Compound; Space group; Functional; Remark; Average volume per atom [Å3/atom]; lab value
MgCdZn2Se3S; Cm, monoclinic; LDA; -; 23.4; -
ordered LaBr0.5Cl2.5; Pm, monoclinic; PBEsol; -; 26.5; -
aluminum antimonide; F-43m, cubic; PBE; -; 30.1; volume = 28.86 Å³/atom (diffraction)
rutile SnO2; P42/mnm; r2SCAN; -; 12.1; volume = 11.91 Å³/atom (diffraction)
Cu3Au-type VPt3; -; MEAM (force field); -; 14.4; volume = 14.59 Å³/atom (diffraction)
ordered Sn0.5Si0.5C; R3m, rhombohedral; PBEsol; -; 13.0; -
Ge4STe2Se; Pm, monoclinic; rVV10; -; 27.1; -
CsKAgInBr6; F-43m; SevenNet-l3i5 (machine-learned potential); -; 34.7; -
cubic lanthanum titanium trioxide; -; SevenNet-l3i5 (machine-learned potential); -; 12.4; volume = 12.05 Å³/atom (diffraction)
ordered Hf0.5Zr0.5Br4; P2, monoclinic; rev-vdW-DF2; -; 32.3; -
CdBi2O6; Pmn21, orthorhombic; MACE-MPA-0 (machine-learned potential); -; 14.9; CdBi2O6 (P321): volume = 13.93 Å³/atom (diffraction)
HfTiW2O8; P1, triclinic; MACE-MPA-0 (machine-learned potential); -; 11.3; -
HfNbCN; R3m, rhombohedral; LDA; -; 11.1; -
ZnMnTe2; P312, trigonal; PBE; not the ground state; 24.1; -
Ti2NbN3; Immm, orthorhombic; MACE-MPA-0 (machine-learned potential); -; 10.0; -
ScGaAlInO6; R3, rhombohedral; SevenNet-0 (machine-learned potential); -; 11.8; -